crystal & symmetry & case & functional & remark & result \\
\hline
rhombohedral ScSbTe$_3$ & No. 160 & - & r2SCAN+rVV10 & - & volume 31.2 Å³/atom \\
monoclinic SnC$_6$P$_2$H$_{18}$Cl$_4$ & No. 14 & - & r2SCAN+rVV10 & - & density 1.91 g/cm³; energy above competing phases -6 meV/atom; cohesive energy 3.78 eV/atom \\
SnSiO4 & I-4 & - & hybrid DFT (HSE06) & - & net magnetic moment 0.00 μB/atom \\
tetragonal Mn$_5$In$_2$Si(114) surface & No. 139 & - & PET-MAD & - & adsorption energy of whole N2 by a learned potential, which relaxed the structures -2.14 eV \\
orthorhombic HfZr$_2$Bi$_3$(001) surface & No. 63 & - & DFT (r2SCAN) & - & adsorption energy of H by r2SCAN -0.829 eV \\
hexagonal TlSc$_4$Se$_3$ & No. 194 & - & r2SCAN+rVV10 & - & volume 21.3 Å³/atom \\
tetragonal Ag$_2$InBS$_4$ & No. 82 & - & hybrid DFT (HSE06) & - & calculated least direct gap 2.41 eV; density 4.81 g/cm³; energy above competing phases 32 meV/atom \\
half-Heusler NiZnSb & - & pair: Ni Zn & PET-OMATPES, in a cluster expansion on structures that the potential relaxed and DFT didn't & or higher & disordering temperature by a learned potential's cluster expansion 4000 K; temperature of full disorder by a learned potential's cluster expansion 4000 K \\
KYMnWO6 & P21 & neutral O vacancy, O-rich & DFT (r2SCAN) & - & formation energy 5.46 eV \\
wurtzstannite copper zinc silicon selenide & - & elements: Cu and Si & DFT (r2SCAN) & - & energy of the cheapest swap of Cu and Si 2.59 eV \\
trigonal AgGe$_2$Te$_3$ & No. 164 & neutral Ge vacancy (V$_\text{Ge}$) & r2SCAN+rVV10 & - & change of the net moment by a vacancy 0.00 μB \\
EuMgPd & Pnma & interstitial He & DFT (r2SCAN) & - & binding energy of one added He atom -1.35 eV; volume that one added He atom takes up 7.7 Å³; change of the cell's net moment with one He atom added 0.04 μB \\
tetragonal Ag$_2$HgSiTe$_4$ & No. 121 & - & r2SCAN+rVV10 & - & density 6.40 g/cm³; energy above competing phases 15 meV/atom; cohesive energy 2.84 eV/atom \\
TaV2C2 & R-3m & interstitial B & DFT (r2SCAN) & - & change of the cell's net moment with one B atom added 0.00 μB \\
tetragonal Zn$_2$HfO$_4$(100) surface & No. 91 & - & DFT (r2SCAN) & - & surface energy 0.98 J/m2 \\
rhombohedral CaMgS$_2$ & No. 166 & - & a hybrid's calculation of manganese's light (HSE06 ΔSCF on r2SCAN+U's structure, scaled to measurement) & - & energy of Mn²⁺'s emission 1.997 eV \\
monoclinic InNbO$_3$ & No. 12 & - & G₀W₀@r2SCAN (with r2SCAN's spin-orbit coupling added) & - & calculated least direct gap by G0W0 with spin-orbit coupling 3.32 eV; calculated excess of the least direct gap over the band gap by G0W0 with spin-orbit coupling 0.02 eV \\
tetragonal Ag$_2$HgSiSe$_4$(001) surface & No. 82 & - & r2SCAN+rVV10 & from the mean of two faces 0.9 eV apart; a learned potential puts a cut that couldn't be used 0.13 J/m² lower & semilocal ionisation energy 4.97 eV; semilocal electron affinity 4.18 eV \\
rhombohedral Rb$_3$Ag$_3$Bi$_2$ & No. 166 & - & r2SCAN+rVV10 & - & volume 33.8 Å³/atom \\
Rb2TaNiSe4 & Fddd & - & r2SCANh & the magnetic order is undecided & largest atomic moment 0.95 μB; magnetisation 0.05 T; lead of parallel spins over the best other order 0.0 meV per magnetic atom \\
monoclinic Y$_{15}$CoO$_{16}$(O$_2$)$_8$ & No. 8 & - & PBE0 & the magnetic order is undecided & largest atomic moment 2.99 μB; magnetisation 0.08 T \\
B2 LuAu & Pm-3m & - & RPA on RPBE's orbitals, for r2SCAN's lowest face & - & surface energy by the RPA 1.35 J/m² \\
HfZr2Ir3 & Immm & - & DFT (r2SCAN) & - & formation energy -1.03 eV/atom \\
PbSn3Te4 & Pm-3m & neutral Te vacancy, Te-rich & r2SCAN+rVV10 & - & formation energy 2.12 eV \\